Computed values

Nd4Ge3S12 (R3c) by r2SCAN shifted to the HSE06 gap => refractive index at long wavelengths 2.54, electronic permittivity 6.45, refractive index at 589 nm 2.69, birefringence at long wavelengths 0.011, birefringence at 589 nm 0.010, Abbe number 13
Bi2Te3 (R-3c) by r2SCAN shifted to the HSE06 gap + spin-orbit coupling => refractive index at long wavelengths 5.39, electronic permittivity 29.1, refractive index at 589 nm 3.59, birefringence at long wavelengths 0.096, birefringence at 589 nm 0.297, onset of direct absorption at 1 per μm 0.54 eV [measured: Bi2Te3 (R-3m): refractive index = 9.2 (single crystal, at 11000 nm, 118 K, infrared), electronic permittivity = 50 (along c)]
magnesium indium selenide Mg$_{2}$In$_{2}$Se$_{5}$ (P$\bar{3}$m1) by r2SCAN+rVV10 shifted to the HSE06 gap => refractive index at long wavelengths 2.54, electronic permittivity 6.45, refractive index at 589 nm 2.77, birefringence at long wavelengths 0.230, birefringence at 589 nm 0.392, onset of direct absorption at 1 per μm 1.84 eV
sodium vanadium oxide Na$_{3}$V$_{5}$O$_{14}$ (P31m) by r2SCAN shifted to the HSE06 gap => refractive index at long wavelengths 2.04, electronic permittivity 4.15, refractive index at 589 nm 2.13, birefringence at long wavelengths 0.053, birefringence at 589 nm 0.105, Abbe number 14